DFT results

When ZnGeN2 in P-6m2 is calculated with DFT-LDA, the formation energy from the elements is 0.4 eV atom⁻¹.
We ran PET-OMat-S (machine-learned potential) on Cd2HgZnS4 in P3m1 (P3m1 order with 10% unlike pairs) and found that its average volume per atom is 25 A^3/atom.
When chalcopyrite zinc silicon arsenide in I-42d is calculated with GGA-PBE, the average volume per atom is 22 A^3/atom.
When SnGe3Se3Te in Pm (+5.4% shear strain between [100] and [010]) is calculated with rev-vdW-DF2, the strain-induced change in total energy is 9.604 meV/atom and the shear stress component is 2.199 GPa.
When orthorhombic Fe3B in Pnma is calculated with GGA-PBEsol, the total magnetic moment per atom is 1.3 μB/atom.
When antimony in Im-3m is calculated with MS2, the average volume per atom is 26 A^3/atom. Experimentally, Sb (R-3m) has a volume of 29.99 Å³/atom (78 K, diffraction).
When SnRuSe4 in Cmmm (on the lattice of PbRuSe4) is calculated with GGA-PBE, the total magnetic moment per atom is 0.0 μB/atom.
When Ge4S7Se in R3m is calculated with GGA-PBE, the formation energy from the elements is -0.2 eV atom⁻¹.
When indium gallium telluride (In3GaTe4) in I422 (+4.5% biaxial strain in the (001) plane) is calculated with GGA-PBE, the lattice parameter a is 8.832 Å, the c is 7.038 Å, the theoretical density is 5.593 g/cm^3, the average nearest-neighbour interatomic distance is 3.020 Å, the min. In–1NN distance is 2.854 Å and the maximum first-shell In–neighbour separation r_max is 3.690 Å.
We ran PBE+D3(BJ) on Al2AsSb in R3m (+1.5% biaxial strain in the (0001) plane) and found that its theoretical band gap is 0.4 eV.
We ran GGA-PBE on InGaAs2 in P3m1 (-1% biaxial strain in the (0001) plane) and found that its strain along the (0001) plane normal is 0.443 %.
When Y5ScTa2O14 in C2/m is calculated with SevenNet-l3i5 (machine-learned potential), the average volume per atom is 13 A^3/atom.
When IMnPZn in Cm (+2.25% biaxial strain in the (010) plane, other dimensions held) is calculated with GGA-PBE, the total magnetic moment per atom is 0.0 μB/atom.
We ran GFN1-xTB (tight binding) on Ge2SiC in P-4m2 and found that its near-Fermi-level density of states (DOS, window half-width ≈ 0.2 eV) is 0.088 states/eV per atom.
When yttrium platinum aluminum phosphide (YPt2AlP) in P4/nmm is calculated with GGA-PBEsol (remark: without LO-TO splitting), the highest Γ-point phonon frequency is 371 cm^-1.
We ran PW91 on 21R-silicon carbide and found that its theoretical band gap is 1.9 eV. Experiment gives it a band gap of 2.86 eV (21R, exciton energy gap, at 4.2 or 6 K).